Simulation summary

crystal	space group	case	method	remark	calculated band-gap energy [eV]	experiment
C6H12Se2	P-1	-	rVV10	-	1.60	-
LaLu2NbO7	Cmcm	-	HSE06	-	4.42	-
Ni2IrTa	P4/mmm	-	HSE12s	-	0.00	-
Ni5Nb	F-43m	under an applied pressure of 6 GPa	PBEsol	-	0.00	-
SnSTe	R-3m	-	SCAN+rVV10	-	0.00	-
AlGaIn5N7	R3m	-1.5% axial strain along [0001] at fixed cross-section	MS0	-	0.92	-
La2Se2HF	P-6m2	-	HSE06	-	2.63	-
CuBa2LiSb2	P-6m2	-	mBJ	-	0.65	-
4H-SiC	-	strained +3.6% in shear between [1-100] and [0001]	DD-r²SCANH	-	3.25	unstrained SiC (4H, P63mc): band gap 3.23 eV (indirect)
FeRhSr2Si2	P-4m2	-	PBEsol+DMFT	-	0.00	-
SbSO	I4/mmm	at 6 GPa	PBEsol	-	0.00	-
Sr4Mg4SnPb3	Pm	on the lattice of Sr4Mg4Ga3Sn	HLE17	-	0.00	-
KMnCl3	Pm-3m	-3% biaxial strain in the (111) plane	evGW@r²SCAN	-	7.11	-
CuInBaS3	Cmcm	-	LDA	-	0.49	-
AuAlB4	P6/mmm	under an applied pressure of 6 GPa	HSE12s	-	0.00	-
Ir3AgCu4	Cm	+0.5% biaxial strain in the (001) plane	r²SCAN	-	0.00	-
Ni3IrCa2P4	P-4m2	under an applied pressure of 8 GPa	HSE06	-	0.00	-
HfV3O6	R-3	-2.4% biaxial strain in the (0001) plane	WC	-	1.16	-
beta-MoMgO4	-	-	r²SCAN	-	4.05	band gap 4.97 eV (single crystal, optical absorption edge)
AlGa5N3P3	P3m1	-	BEEF-vdW	-	0.00	-
chalcopyrite GaAgTe2	-	+1.5% biaxial strain parallel to (001), zero out-of-plane strain	LDA	doubtful: the gap is so narrow that the bands may be crossed or inverted	0.12	unstrained GaAgTe2 (chalcopyrite, I-42d): band gap 1.35 eV
PbHgCu2S2Te2	Fmm2	lattice fixed to that of Cu2HgGeS2Te2	HSE06	-	0.00	-
ScCa2O3F	P4/nmm	-	LDA	-	3.58	-
Si2C3	C2/m	-1% uniaxial strain along [100]	HSE06	-	1.86	-
C2H4S2	Pna2_1	-	HSE06+D3	-	3.16	-
TaMoTiO6	P-31c	uniaxial strain ε = -1.5% along [11-20]	HSE06	-	1.61	-
Pu2O3	P-3m1	uniaxial strain ε = +2.4% along [11-20]	HSE06	doubtful	1.61	-
C10H12O8	P-1	at 3 GPa	mBJ	-	4.09	-
AlGa6P6Sb	R3m	lattice fixed to that of Ga6AlAs6Sb	GAM	-	0.00	-
MnIn	P4/mmm	-	WC	-	0.00	-
quaternary Heusler GaCoFeMn	-	-	OFR2	-	0.00	-
PdCaS2O	Cmcm	lattice fixed to that of SrPdS2O	vdW-DF3-opt2	-	0.00	-